orthorhombic Cs2CaPt2 (Ibam, #72) by r2SCAN+rVV10 => average volume per atom 36 Å3/atom
orthorhombic NiPt (Pmma, #51) by DFT-r2SCAN => E_f -0.1 eV/atom [experimental value: NiPt (P4/mmm): formation enthalpy -19 kJ/mol (298 K, calorimetry)]
tetragonal TaRu4Al3 (P4/mmm, #123) by DFT-r2SCAN => compression modulus 239 GPa
orthorhombic Ca3AlAs3 (Pnma, #62) by DFT-r2SCAN => modulus of elasticity in shear 33 GPa, Young's modulus of elasticity 81 GPa